Simulation summary

Calculations on cubic Ba2CaSeO6 (No. 225) with MACE-MPA-0 (machine-learned potential) yield a formation energy from the elements of -2.28 eV/atom.

Calculations on Ag4SnSiS6 (Cm) with HSE06 (remark: doubtful: it includes the strain energy of another functional's geometry) yield a formation energy from the elements of -0.38 eV/atom.

Calculations on Mg3Y4Ag (P4/mmm) with PET-MAD-S 1.6 (machine-learned potential) yield a formation energy from the elements of -0.17 eV/atom.

Measurements on Co2MnGa (Fm-3m) find a formation enthalpy of -120 kJ/mol, or -0.312 eV/atom (powder, 298 K, high-temperature direct synthesis calorimetry). Calculations on Heusler Co2MnGa (No. 225) with MACE-MPA-0 (machine-learned potential) yield a formation energy from the elements of -0.26 eV/atom.

Calculations on tetragonal Ag8Si (No. 139) with PBEsol yield a formation energy from the elements of 0.05 eV/atom.

With RPA@r2SCAN, we obtain for trigonal NbSn2S5Se (No. 156) a formation energy from the elements of -0.74 eV/atom.

Calculations on In5AlP5Bi (P3m1) with PBEsol+D3(BJ) (remark: doubtful: it includes the strain energy of another functional's geometry) yield a formation energy from the elements of -0.10 eV/atom.

Calculations on tetragonal Hf5Ir4Co (No. 123) with BLYP (remark: not the ground state; doubtful: it includes the strain energy of another functional's geometry) yield a formation energy from the elements of -0.81 eV/atom.

With r2SCAN, we obtain for BAl6As6Sb (R3m) a formation energy from the elements of -0.37 eV/atom.

Calculations on tetragonal NaCu2VS4 (No. 111) with MACE-MPA-0 (machine-learned potential) yield a formation energy from the elements of -0.74 eV/atom.

With TM, we obtain for triclinic AuBiS (No. 1) (remark: doubtful: it includes the strain energy of another functional's geometry) a formation energy from the elements of 0.09 eV/atom.

With PBEsol, we obtain for monoclinic BaSrCd4O6 (No. 12) a formation energy from the elements of -1.56 eV/atom.

With MS-B86bl, we obtain for orthorhombic PtSi4 (No. 68) a formation energy from the elements of -0.17 eV/atom.

With PET-OMAD-S (machine-learned potential), we obtain for HfTiAs (P-62m) a formation energy from the elements of -0.94 eV/atom.

Calculations on trigonal Mg2Hf4CN (No. 164) with HSE06 (remark: doubtful: it includes the strain energy of another functional's geometry) yield a formation energy from the elements of -0.77 eV/atom.

With HSE06, we obtain for trigonal Nb10Pb7 (No. 162) a formation energy from the elements of 0.20 eV/atom.

With PET-OMAD-S (machine-learned potential), we obtain for Cu2SnSiP4 (Aem2) a formation energy from the elements of -0.06 eV/atom.

Calculations on Ru4Nb3C6 (R-3m) with PET-OMAD-S (machine-learned potential) yield a formation energy from the elements of -0.08 eV/atom.

With MACE-MPA-0 (machine-learned potential), we obtain for monoclinic VW3N5 (No. 8) (remark: doubtful: it relaxed to a cell whose proportions differ from the given one's by over 8%) a formation energy from the elements of -0.46 eV/atom.

With N12, we obtain for Mn4Ga (I4/m) (remark: doubtful: it includes the strain energy of another functional's geometry) a formation energy from the elements of -0.12 eV/atom.

With r2SCAN, we obtain for tetragonal Sc4FeCo (No. 123) (remark: doubtful: it includes the strain energy of another functional's geometry) a formation energy from the elements of -0.12 eV/atom.

With r2SCAN, we obtain for rhombohedral HfTiFe3Sb2 (No. 160) a formation energy from the elements of -0.23 eV/atom.

With r2SCAN, we obtain for trigonal InAl2NP2 (No. 156) a formation energy from the elements of -0.44 eV/atom.

With r2SCAN, we obtain for CsFe2Sb2 (I4/mmm) (remark: doubtful) a formation energy from the elements of -0.06 eV/atom.

With SCAN+rVV10, we obtain for tetragonal NbCu2Co (No. 123) a formation energy from the elements of 0.20 eV/atom.

With MACE-MPA-0 (machine-learned potential), we obtain for monoclinic Fe3Ru5 (No. 10) a formation energy from the elements of 0.16 eV/atom.

Calculations on trigonal Zr3NbMg2C2 (No. 156) with PBEsol yield a formation energy from the elements of -0.45 eV/atom.

With HSE06, we obtain for K3InF6 (I4/m) a formation energy from the elements of -2.84 eV/atom.

With MACE-MPA-0 (machine-learned potential), we obtain for rhombohedral Hf2V3Os (No. 166) a formation energy from the elements of -0.32 eV/atom.

With r2SCAN, we obtain for cubic Sc6In2N (No. 225) a formation energy from the elements of -0.85 eV/atom.

With PBEsol+SOC, we obtain for cubic Rh2CuGe (No. 225) a formation energy from the elements of -0.40 eV/atom.

With r2SCAN, we obtain for monoclinic In5N3As2 (No. 5) a formation energy from the elements of -0.09 eV/atom.